First-principles data

compound & space group & case & method & remark & result & observed \\
\hline
rhombohedral BaBi$_{3}$Fe$_{3}$TiO$_{12}$ & R3 & - & r²SCAN+U & - & bulk modulus 107 GPa & - \\
Ta5Se2 & I4/mmm & - & rev-vdW-DF2 & - & density 13.42 g/cm³; energy above competing phases 3 meV/atom; states at Fermi level 0.64 per eV per atom & - \\
monoclinic Y$_{2}$WO$_{6}$ & - & - & DFT (r2SCAN) & - & lattice thermal conductivity in its best direction at 300 K by the Boltzmann equation in r2SCAN 5.70 W/(m K) & - \\
CsYHgSe3 & Cmcm & (150) surface & DFT (r2SCAN) & - & surface energy 0.30 J/m2 & - \\
Ba3TaP3O & Pnma & - & AMSET without the carriers' screening of phonons (r²SCAN's bands fitted to HSE06's, with spin-orbit coupling) & - & share of polar phonons in the pure crystal's scattering of holes at 600 K 97 %; ratio of the best axis's peak power factor with holes at 600 K by AMSET to the worst axis's at that doping 2.7; peak power factor with holes at 600 K by AMSET along the best axis 2.8 μW/(cm K²); conductivity with 10¹⁹ holes per cm³ at 600 K by AMSET 6 S/cm; mobility with 10¹⁹ holes per cm³ at 600 K by AMSET 4 cm²/(V s) & - \\
trigonal HfTaN & P$\bar{3}$m1 & spin-orbit: if heavy & Ziman's formula (on r²SCAN's electron-phonon coupling, with PBEsol's spin-orbit correction) & - & rise of the phonon-limited resistivity with temperature at 300 K in r2SCAN, with any correction for spin-orbit coupling 0.399 % per K & - \\
hexagonal CsNd$_{3}$Se$_{4}$ & P6$_{3}$/mmc & - & r²SCAN+rVV10 & - & contrast of the reflectance between polarisations at 633 nm 62 points; redness a* less yellowness b* 39.6 & - \\
orthorhombic CuIn$_{3}$P$_{2}$S$_{2}$ & Fmm2 & temperature: 300 & Boltzmann equation in r²SCAN & - & mean lattice thermal conductivity at 300 K by the Boltzmann equation in r2SCAN 8.95 W/(m K); lattice thermal conductivity in its worst direction at 300 K by the Boltzmann equation in r2SCAN 8.16 W/(m K); ratio of the best direction's lattice thermal conductivity to the worst's at 300 K by the Boltzmann equation in r2SCAN 1.21; mean width of the phonons, as a share of their frequency, at 300 K by the Boltzmann equation in r2SCAN 1.68 %; share of the lattice thermal conductivity that is tunnelling between modes at 300 K by the Boltzmann equation in r2SCAN 1.16 % & - \\
rhombohedral Zr$_{2}$PS$_{2}$ & R$\bar{3}$m & - & phonons alone in PBEsol, at 300 K & - & mean free path of electrons at 300 K 3.4 nm & - \\
cubic spinel Zn$_{2}$GeO$_{4}$ & - & - & DFT (r2SCAN) & - & shear modulus 75 GPa; Young's modulus 199 GPa & - \\
hexagonal CuSb(0001) slab & P6$_{3}$/mmc & - & DFT (r2SCAN) & - & surface energy 0.54 J/m2 & - \\
ZrTiCo & Imma & - & r²SCAN, for the best-conducting or the mean polarisation & above a zero of ε1 at 0.39 eV that is too damped to count & energy of the lowest plasmon for the best-conducting or the mean polarisation 17.15 eV & - \\
rhombohedral ordered MgTe$_{0.25}$Se$_{0.75}$ & R3m & - & r²SCAN's bands fitted to HSE06's (with spin-orbit coupling) & - & band gap of the bands used, in HSE06 with spin-orbit coupling 2.17 eV & - \\
orthorhombic CaLu$_{2}$O$_{4}$ & Pnma & - & r²SCAN0 & - & volume 13.1 Å³/atom & volume 13.29 Å³/atom (diffraction) \\
tetragonal MgBeSn$_{2}$As$_{4}$ & I$\bar{4}$ & - & Boltzmann equation in r²SCAN+rVV10 & - & share of the lattice thermal conductivity that is tunnelling between modes at 300 K by the Boltzmann equation in r2SCAN 0.27 %; ratio of the best direction's lattice thermal conductivity to the worst's at 300 K by the Boltzmann equation in r2SCAN 1.10; lattice thermal conductivity in its worst direction at 300 K by the Boltzmann equation in r2SCAN 14.98 W/(m K); mean width of the phonons, as a share of their frequency, at 300 K by the Boltzmann equation in r2SCAN 0.56 %; mean lattice thermal conductivity in r2SCAN with dispersion forces at 300 K 15.9 W/(m K) & - \\
monoclinic Al$_{2}$SnCl$_{8}$ & C2/c & - & r²SCAN+rVV10 & - & magnetic moment 0.00 μB/atom & - \\